First-principles data

## orthorhombic Ga₂Al₂SbPAs₂ (Aem2), -1.5% biaxial strain in the (010) plane
r²SCAN results
volume: 23.1 Å3/atom

## trigonal W₂MoReS₈ (P3m1)
LDA results
average DOS within approximately ±0.4 eV of the Fermi level: 0.244 states/eV per atom

## trigonal selenium (P3₂21), at 4 GPa
PBE+D3(BJ) results
remark: without LO-TO splitting
top zone-centre optical mode: 201 cm⁻¹
measured: Se (P3221) at ambient pressure: highest zone-centre phonon 237 cm⁻¹ (Raman-active A1 mode)

## trigonal W₃MoS₂Se₆ (P3m1), -3% uniaxial strain along [1-100], other dimensions held
HSE06@PBE results
theoretical band-gap energy: 1.07 eV

## Mg5ZnTe6 (P31m)
PET-OMAD-S (machine-learned potential) results
enthalpy of formation: -0.75 eV per atom

## monoclinic TiIr₂PtSi₄ (Pm)
r²SCAN results
unit-cell parameter a: 5.718 angstrom
b-axis lattice constant: 3.684 angstrom
c lattice constant: 5.975 angstrom
mass per unit volume: 10.10 g/cm^3
average distance from each atom to its closest neighbor: 2.414 angstrom
β (conventional cell): 104.8 °

## orthorhombic K₂BiSbF₁₂ (Cmmm), +1.5% uniaxial strain along [100]
GGA-PBEsol results
remark: doubtful
b-axis lattice constant: 7.585 angstrom
shortest K–neighbor distance in the first coordination shell: 2.604 angstrom

## SrPbTi2O6 (Fm-3m)
HSEsol results
theoretical band-gap energy: 3.11 eV
measured: Pb0.5Sr0.5TiO3 (alloy): optical gap 3.55 eV (film)